Benchmark for W2FeB2 (P4/mbm)

Lattice constant a: calculated: PBE 5.761 Å; PBEsol 5.71 Å; r2SCAN 5.757 Å | measured: 5.69 Å
Lattice constant c: calculated: PBEsol 3.157 Å; r2SCAN 3.153 Å; PBE 3.18 Å | measured: 3.162 Å